{"formula": "Hf2SnO", "sg": "Fdd2, no. 43", "case": "P = 6 GPa", "xc": "HSE06", "volume [Å³/atom]": 17.5}
{"formula": "KBaAs", "sg": "P-62m, no. 189", "xc": "SevenNet-0 (machine-learned potential)", "energy of formation [eV/atom]": -0.76}
{"formula": "Cd2Mg4S5Se", "sg": "P3m1", "xc": "PET-OMat-S (machine-learned potential)", "volume [Å³/atom]": 24.7}
{"formula": "Fe5MnSi2", "sg": "P-4m2, no. 115", "xc": "r2SCAN", "remark": "doubtful: it relaxed to a cell whose proportions differ from the given one's by over 8%", "energy of formation [eV/atom]": -0.21}
{"formula": "SrPdIn", "sg": "P-62m, no. 189", "xc": "PET-OMat-S (machine-learned potential)", "energy of formation [eV/atom]": -0.65}
{"formula": "Pb3CdSe4", "sg": "P4/mmm, no. 123", "case": "uniaxially strained by -4.5% along [110]", "xc": "PET-MAD-S 1.6 (machine-learned potential)", "energy relative to the unstrained cell [meV/atom]": 22.61, "uniaxial stress, positive in tension [GPa]": -6.206}
{"formula": "diniobium carbide", "sg": "P-3m1, no. 164", "case": "+1% isotropic strain within the (11-20) plane", "xc": "MACE-MPA-0 (machine-learned potential)", "energy relative to the unstrained cell [meV/atom]": 3.341, "mean in-plane stress, positive in tension [GPa]": 3.728}
{"formula": "NaHF2", "sg": "R-3m", "xc": "N12", "elastic constant C33 [GPa]": 104.5, "elastic constant C44 [GPa]": 7.89, "Poisson's ratio (Hill average)": 0.341, "longitudinal speed of sound in a polycrystal [km/s]": 4.908, "transverse speed of sound in a polycrystal [km/s]": 2.411, "elastic Debye temperature [K]": 355.1}
{"formula": "Fe13Ga3", "sg": "Amm2, no. 38", "case": "P = 10 GPa", "xc": "PBEsol+SOC", "density of states within about 0.4 eV of the Fermi level [states/eV per atom]": 0.879, "largest spin moment on one atom [μB]": 2.375, "largest orbital moment on one atom, in size [μB]": 0.067}
{"formula": "Mg3MnO4", "sg": "Pmmm, no. 47", "xc": "rigid-ion Morse (force field)", "shear modulus (Hill average) [GPa]": 93.65, "Young's modulus (Hill average) [GPa]": 234.2, "Poisson's ratio (Hill average)": 0.251, "longitudinal speed of sound in a polycrystal [km/s]": 8.353, "transverse speed of sound in a polycrystal [km/s]": 4.819, "elastic Debye temperature [K]": 742.5}
{"formula": "BaPtP6", "sg": "C2/m, no. 12", "xc": "PET-OMat-S (machine-learned potential)", "bulk modulus [GPa]": 45}
{"formula": "BiSbSe3", "sg": "C2/m, no. 12", "xc": "LDA", "remark": "without LO-TO splitting", "top optical phonon [cm-1]": 186}
{"formula": "cadmium fluoride", "sg": "Pnma, no. 62", "case": "+1% isotropic strain within the (010) plane", "xc": "HSE06", "volume [Å³/atom]": 12.6, "experimental value": "unstrained CdF2 (Fm-3m): volume 13.03 Å³/atom (diffraction)"}
{"formula": "Rh7Zn", "sg": "Fm-3m, no. 225", "xc": "N12", "volume [Å³/atom]": 13.6}
{"formula": "CaHfS3", "sg": "R-3", "xc": "LDA", "remark": "doubtful: it includes the strain energy of another functional's geometry", "energy of formation [eV/atom]": -1.92}
{"formula": "Ca4Mg2As2BiSb", "sg": "Cm, no. 8", "case": "uniaxially strained by -0.5% along [001]", "xc": "PBE0", "calculated band gap [eV]": 2.26}